DFT results

ordered Sn0.5Si0.5O2 (Pmn2_1), under biaxial strain of +1% in the (001) plane; PBE+D3; mean electron mass 0.27 m_e
ordered Sn0.25Si0.75O2 (C2), external pressure of 3 GPa; DFT (PBEsol); volume 13.1 Å³/atom
ordered Sn0.5Si0.25Ge0.25O2 (Cmmm), external pressure of 2 GPa; DFT (PBEsol); hole mass (harmonic mean over directions) 1.347 m_e
Co4Al3Fe (Im-3m); r2SCAN meta-GGA; calculated band gap 0.00 eV
RhCuAl4 (Cmmm); PET-OMat-S (machine-learned potential); energy of formation -0.37 eV/atom
YSc2InN4 (R-3m), under uniaxial strain of -3.6% in the [0001] direction, other dimensions fixed; DFT (PBEsol); mean distance to the nearest neighbour 2.258 Å; shortest distance from Y to its first shell of neighbours 2.345 Å; longest distance from Y to its first shell of neighbours 2.345 Å
Ba2CaZr3O9 (Cmmm); DFT (PBEsol); energy of formation -3.31 eV/atom
rhombohedral Al4C3 (R-3m), under biaxial strain of +3.6% in the (11-20) plane; DFT (PBE) (remark: without LO-TO splitting); top optical phonon 757 cm-1; vs experiment: Al4C3 (R-3m): highest zone-centre phonon 864 cm⁻¹ (the highest of six Raman-active modes, at room temperature, by Raman spectroscopy, on a powder)